DFT results

tetragonal Mg2Zn3O5 (space group I-4m2)
functional: PBEsol
a: 3.237 Å
unit-cell parameter c: 22.65 Å
theoretical density: 4.545 g/cc
mean nearest-neighbour (NN) spacing: 1.972 Å

ScMnNi4In2 (space group R-3m), +0.75% biaxial strain in the (0001) plane
functional: PBE
a: 4.399 Å
unit-cell parameter c: 21.30 Å
theoretical density: 7.875 g/cc
mean nearest-neighbour (NN) spacing: 2.608 Å
shortest Ni–neighbor distance in the first coordination shell: 2.578 Å
maximum first-shell Ni–neighbour separation r_max: 3.199 Å

RuCoIr2Si8 (space group P2/m), at 2.5 GPa
functional: PBE
a: 6.999 Å
unit-cell edge length b: 3.857 Å
unit-cell parameter c: 6.953 Å
theoretical density: 7.284 g/cc
mean nearest-neighbour (NN) spacing: 2.358 Å
mean distance between the iridium site and the 8 closest atoms: 2.464 Å

monoclinic In5GaN6 (space group Cm)
functional: PBE
a: 12.96 Å
unit-cell edge length b: 3.517 Å
unit-cell parameter c: 8.351 Å
theoretical density: 6.571 g/cc
mean nearest-neighbour (NN) spacing: 2.109 Å
lattice parameter β (conventional cell): 104.9 degrees

tetragonal Ga4PAsSb2 (space group I-4)
functional: LDA
a: 5.785 Å
unit-cell parameter c: 11.50 Å
theoretical density: 5.423 g/cc
mean nearest-neighbour (NN) spacing: 2.432 Å

orthorhombic CuCoPtNi (space group Pmmm), under biaxial strain of -0.75% in the (100) plane
functional: LDA
a: 3.595 Å
unit-cell edge length b: 3.565 Å
unit-cell parameter c: 3.587 Å
theoretical density: 13.59 g/cc
mean nearest-neighbour (NN) spacing: 2.529 Å
shortest Ni–neighbor distance in the first coordination shell: 2.529 Å

tetragonal Hf2ZrMoN4 (space group P4mm), under 6 GPa pressure
functional: r2SCAN
a: 3.156 Å
unit-cell parameter c: 8.955 Å
theoretical density: 11.17 g/cc
mean nearest-neighbour (NN) spacing: 2.163 Å
shortest N–neighbor distance in the first coordination shell: 2.075 Å
maximum first-shell N–neighbour separation r_max: 2.412 Å

Ti3HfCP3 (space group R3m), -1.5% uniaxial strain along [0001]
functional: PBE
a: 3.440 Å
unit-cell parameter c: 34.30 Å
theoretical density: 6.051 g/cc
mean nearest-neighbour (NN) spacing: 2.404 Å
shortest P–neighbor distance in the first coordination shell: 2.442 Å
maximum first-shell P–neighbour separation r_max: 2.575 Å

orthorhombic W2AlN3 (space group Immm), under 16 GPa pressure
functional: PBEsol
a: 2.788 Å
unit-cell edge length b: 4.104 Å
unit-cell parameter c: 9.481 Å
theoretical density: 13.37 g/cc
mean nearest-neighbour (NN) spacing: 2.001 Å
shortest W–neighbor distance in the first coordination shell: 2.093 Å

trigonal WMoSe4 (space group P-3m1), under biaxial strain of +3% in the (0001) plane
functional: rev-vdW-DF2
a: 3.402 Å
unit-cell parameter c: 25.76 Å
theoretical density: 7.664 g/cc
mean nearest-neighbour (NN) spacing: 2.564 Å
shortest Se–neighbor distance in the first coordination shell: 2.561 Å
maximum first-shell Se–neighbour separation r_max: 2.566 Å

trigonal NbSSe (space group P3m1)
functional: PBE+D3(BJ)
a: 3.357 Å
unit-cell parameter c: 23.65 Å
theoretical density: 5.866 g/cc
mean nearest-neighbour (NN) spacing: 2.516 Å
shortest S–neighbor distance in the first coordination shell: 2.459 Å
maximum first-shell S–neighbour separation r_max: 2.476 Å

common salt (NaCl), -1.5% [111] uniaxial strain
functional: PBEsol
a: 5.584 Å
theoretical density: 2.230 g/cc
mean nearest-neighbour (NN) spacing: 2.792 Å
shortest Cl–neighbor distance in the first coordination shell: 2.792 Å
maximum first-shell Cl–neighbour separation r_max: 2.792 Å
avg. transverse strain εT: 0.460 %
expt.: unstrained NaCl (Fm-3m): density 2.16 g/cm³ (300 K); unstrained NaCl (halite, Fm-3m): a = 5.64 Å

monoclinic Na3BN2 (space group P2_1/c)
functional: r2SCAN
a: 5.673 Å
unit-cell edge length b: 7.869 Å
unit-cell parameter c: 7.808 Å
theoretical density: 2.203 g/cc
mean nearest-neighbour (NN) spacing: 1.890 Å
lattice parameter β (conventional cell): 111.2 degrees
expt.: a = 5.724, b = 7.944, c = 7.893 Å (X-ray powder diffraction, on the paper's own axes), density 2.15 g/cm³ (monoclinic, X-ray density from lattice parameters)

alpha-quartz SiO2 (space group P3221), -0.8% biaxial strain in the (0001) plane
functional: LDA
a: 4.813 Å
unit-cell parameter c: 5.359 Å
theoretical density: 2.784 g/cc
mean nearest-neighbour (NN) spacing: 1.602 Å
shortest O–neighbor distance in the first coordination shell: 1.602 Å
maximum first-shell O–neighbour separation r_max: 1.608 Å
expt.: unstrained SiO2 (α-quartz (low quartz), P3121): density 2.65 g/cm³; unstrained SiO2 (α-quartz, P3121): a = 4.91, c = 5.371 Å (polycrystal, natural mineral in ore, XRD Rietveld refinement)

monoclinic aluminum orthotantalate (AlTaO4) (space group C2/m)
functional: PBE
a: 12.27 Å
unit-cell edge length b: 3.812 Å
unit-cell parameter c: 6.514 Å
theoretical density: 6.224 g/cc
mean nearest-neighbour (NN) spacing: 1.880 Å
lattice parameter β (conventional cell): 107.7 degrees
expt.: a = 12.135, b = 3.776, c = 6.449 Å (database entry for the structure in Z. Anorg. Allg. Chem. 596, on the paper's own axes); AlTaO4 (alumotantite, Pbcn): density 7.47 g/cm³

rhombohedral Cd2TiSnO6 (space group R3), under biaxial strain of -1.6% in the (0001) plane
functional: r2SCAN
a: 5.301 Å
unit-cell parameter c: 15.22 Å
theoretical density: 6.556 g/cc
mean nearest-neighbour (NN) spacing: 2.017 Å
shortest O–neighbor distance in the first coordination shell: 1.909 Å
maximum first-shell O–neighbour separation r_max: 2.393 Å

CsBa2Co2F9 (space group R3m)
functional: PBE+U
a: 5.993 Å
unit-cell parameter c: 21.34 Å

rhombohedral KRbCd2O3 (space group R-3m), under 3 GPa pressure
functional: PBE
a: 6.534 Å
unit-cell parameter c: 13.49 Å
theoretical density: 3.969 g/cc
mean nearest-neighbour (NN) spacing: 2.364 Å

trigonal InAlN2 (space group P3m1), under biaxial strain of -2% in the (0001) plane
functional: PBE
a: 3.280 Å
unit-cell parameter c: 16.61 Å
theoretical density: 5.464 g/cc
mean nearest-neighbour (NN) spacing: 1.983 Å
shortest Al–neighbor distance in the first coordination shell: 1.876 Å
maximum first-shell Al–neighbour separation r_max: 1.979 Å

trigonal ZrSnS3Se (space group P3m1)
functional: r2SCAN+D3(BJ)
a: 3.695 Å
unit-cell parameter c: 12.02 Å
theoretical density: 4.500 g/cc
mean nearest-neighbour (NN) spacing: 2.588 Å
shortest Sn–neighbor distance in the first coordination shell: 2.578 Å
maximum first-shell Sn–neighbour separation r_max: 2.579 Å

rhombohedral PbCdTe2 (space group R-3m)
functional: PBEsol
a: 4.406 Å
unit-cell parameter c: 21.47 Å
theoretical density: 7.930 g/cc
mean nearest-neighbour (NN) spacing: 3.067 Å

tetragonal SrMn9Ge2 (space group I4_1/amd)
functional: PBE
a: 10.10 Å
unit-cell parameter c: 6.427 Å

BaAu4Bi2 (space group R-3m), -2% biaxial strain in the (0001) plane
functional: PBE
a: 4.832 Å
unit-cell parameter c: 28.86 Å
theoretical density: 11.47 g/cc
mean nearest-neighbour (NN) spacing: 2.955 Å
shortest Bi–neighbor distance in the first coordination shell: 2.863 Å
maximum first-shell Bi–neighbour separation r_max: 3.024 Å

orthorhombic In5P2As3 (space group Imm2)
functional: r2SCAN
a: 4.263 Å
unit-cell edge length b: 21.32 Å
unit-cell parameter c: 6.020 Å
theoretical density: 5.225 g/cc
mean nearest-neighbour (NN) spacing: 2.591 Å
shortest In–neighbor distance in the first coordination shell: 2.564 Å

tetragonal Hf3TiO8 (space group I-42m)
functional: PBEsol
a: 4.985 Å
unit-cell parameter c: 10.29 Å
theoretical density: 9.237 g/cc
mean nearest-neighbour (NN) spacing: 1.970 Å

orthorhombic MgZnSSe (space group Pmm2), +2% [001] uniaxial strain
functional: PBE
a: 3.992 Å
unit-cell edge length b: 4.025 Å
unit-cell parameter c: 5.844 Å
theoretical density: 3.550 g/cc
mean nearest-neighbour (NN) spacing: 2.439 Å
shortest Mg–neighbor distance in the first coordination shell: 2.472 Å

monoclinic LiAgCO3 (space group Cc)
functional: PBEsol
a: 9.041 Å
unit-cell edge length b: 5.260 Å
unit-cell parameter c: 6.158 Å
theoretical density: 4.374 g/cc
mean nearest-neighbour (NN) spacing: 1.553 Å
lattice parameter β (conventional cell): 115.0 degrees

α-copper indium selenide, under biaxial strain of -0.5% in the (110) plane
functional: PBE
a: 5.870 Å
unit-cell parameter c: 11.76 Å
theoretical density: 5.513 g/cc
mean nearest-neighbour (NN) spacing: 2.493 Å
shortest In–neighbor distance in the first coordination shell: 2.651 Å
maximum first-shell In–neighbour separation r_max: 2.655 Å
expt.: unstrained CuInSe2 (chalcopyrite, I-42d): a = 5.785, c = 11.56 Å (298 K), density 5.77 g/cm³

monoclinic SnSiO4 (space group Cc), -1% [100] uniaxial strain
functional: PBE
a: 12.13 Å
unit-cell edge length b: 9.059 Å
unit-cell parameter c: 5.118 Å
theoretical density: 2.716 g/cc
mean nearest-neighbour (NN) spacing: 1.739 Å
shortest Si–neighbor distance in the first coordination shell: 1.624 Å

rhombohedral Mn2OSe (space group R-3m)
functional: PBEsol
a: 3.298 Å
unit-cell parameter c: 16.84 Å
theoretical density: 6.432 g/cc
mean nearest-neighbour (NN) spacing: 2.286 Å

trigonal LaY3O6 (space group P3m1)
functional: PBEsol
a: 3.710 Å
unit-cell parameter c: 11.69 Å
theoretical density: 5.977 g/cc
mean nearest-neighbour (NN) spacing: 2.297 Å

Ca3ScCoO6 (space group R-3c)
functional: PBE+U
a: 9.225 Å
unit-cell parameter c: 10.58 Å